How well do first-principles methods describe C6H4CdN2O4S3 (P212121)?

Volume: calculated: r2SCAN+rVV10 12.07 Å³/atom | expt.: 12.58 Å³/atom (293 K, diffraction); 12.52 Å³/atom (293 K, diffraction)